DFT results

intermetallic Ba₆RhPd₂Au (space group R3, #146), neutral interstitial N atom, relative to the pure elements, supercell of 30 atoms by PET-OMAD-S (machine-learned potential) => formation energy -0.75 eV
intermetallic Ta₂Al (space group I4/mcm, #140), (101) surface plane, 9.9 Å thick by r2SCAN+SOC => work function 4.19 eV
intermetallic PuNiGa (space group P31m, #157), substitutional Ca on the Pu site, 1-in-9 replacement by DFT (PBEsol) (remark: not the ground state) => lattice constant a 6.663 Å, lattice constant c 3.969 Å, mean distance from the doped site to its 15 nearest neighbours 3.107 Å, change in volume per atom 0.420 %
CsRbC₂ (cesium rubidium carbide) (space group Pnma, #62), neutral C vacancy, 32 atoms per supercell by hybrid DFT (HSE06) => computed widest gap near the Fermi level 1.554 eV, computed gap between filled and empty levels 1.554 eV, net spin moment of the cell 2 μB, largest spin moment on one atom 1.554 μB
intermetallic Hf₅PtZn₄ (space group P4/mmm, #123) by r2SCAN+D3(BJ)-ATM+SOC => computed band gap 0.00 eV
RuFeSi (ruthenium iron silicide) (space group Cmcm, #63), (100) surface plane, 5.7 Å thick by PBEsol+DMFT => computed band gap 0.00 eV
Mo₄S₂Se₃Te₃ (space group P1, #1), neutral Se vacancy (site 1 of 3), 24 atoms per supercell by hybrid DFT (HSE06) => computed widest gap near the Fermi level 0.404 eV, computed gap between filled and empty levels 0.404 eV
Cd₃Zn₃S₄Se₂ (space group Cm, #8) by r2SCANh => volume 23.3 Å³/atom
Sc₂SnN (scandium tin nitride) (space group R-3m, #166) by DFT (PBEsol) (remark: without LO-TO splitting) => highest zone-center phonon 490 cm-1
Ba₃Au₂Zn₂P₄ (barium gold zinc phosphide) (space group P-3m1, #164), neutral Ba vacancy (next to 6 Au and 6 P), relative to the pure elements, supercell of 33 atoms by PET-OMat-S (machine-learned potential) => formation energy 3.01 eV
CuC4N2H4Cl2, sheet by r2SCAN+D3(BJ)-ATM => ionization potential 5.87 eV
H₈CdCuO₄Cl₄ (space group P-1, #2), neutral H vacancy (site 3 of 4), relative to the pure elements, supercell of 36 atoms by DFT (PBEsol) => formation energy 2.36 eV
Ta₃ReS₆Se₂ (space group Cm, #8), substitutional P on the Se site, 1-in-4 replacement by rVV10 => density of states within about 0.4 eV of the Fermi level 0.366 states/eV per atom
Sr2SnO4 (space group P42/ncm), Mn substituting for Sn, 1 in 4 by DD-RSH-CAM => computed widest gap near the Fermi level 4.522 eV, computed gap between filled and empty levels 4.522 eV, net spin moment of the cell 3 μB, largest spin moment on one atom 3.031 μB [observed: undoped Sr2SnO4 (Cmce): optical gap = 4.6 eV (roughly, at an unstated temperature, by optical absorption)]
Sr₄Ga₃Ge (strontium gallium germanide) (space group Pmm2, #25) by vdW-DF2 => density of states within about 0.4 eV of the Fermi level 0.750 states/eV per atom
Ti8C3N4 (space group C2/m), P substituting for C (site 2 of 2), 1 in 6 by DFT (r2SCAN) => density of states within about 0.4 eV of the Fermi level 0.368 states/eV per atom
Pt₃Te₂Se (space group R32, #155) by PET-MAD-S 1.6 (machine-learned potential) => formation energy -0.14 eV/atom
intermetallic NbCrPt₆ (space group P4/mmm, #123), neutral Nb vacancy, 32 atoms per supercell by hybrid DFT (HSE06) => density of states within about 0.4 eV of the Fermi level 0.570 states/eV per atom, spin polarisation near the Fermi level 12.71 %, largest spin moment on one atom 3.560 μB
intermetallic Mn₂IrGa (space group P4/mmm, #123), substitutional Zn on the Ga site, 1-in-8 replacement by DFT (PBEsol) (remark: not the ground state) => lattice constant a 3.658 Å, lattice constant c 3.824 Å, mean distance from the doped site to its 12 nearest neighbours 2.623 Å, change in volume per atom -0.235 %
intermetallic Au₆AgIn₃ (space group P2₁/m, #11), (010) surface plane, 4.6 Å thick by TM => computed band gap 0.00 eV
La₅InTe₄ (lanthanum indium telluride) (space group I4/m, #87), substitutional P on the Te site, 1-in-16 replacement by hybrid DFT (HSE06) => density of states within about 0.4 eV of the Fermi level 0.351 states/eV per atom
YScIn₂N₄ (yttrium scandium indium nitride) (space group I4/mmm, #139), neutral N vacancy (next to 4 In, 1 Sc and 1 Y), 32 atoms per supercell by DFT (r2SCAN) => computed gap between filled and empty levels 0.000 eV
intermetallic FeCo₂Ni (space group P3m1, #156) by hybrid DFT (HSE06) => density of states within about 0.4 eV of the Fermi level 0.442 states/eV per atom, spin polarisation near the Fermi level -49.55 %, largest spin moment on one atom 3.186 μB
Hf₄SnC₂Se (space group P-6m2, #187), (11-20) surface plane, 8.4 Å thick by DFT (PBEsol) => surface energy 2.27 J/m2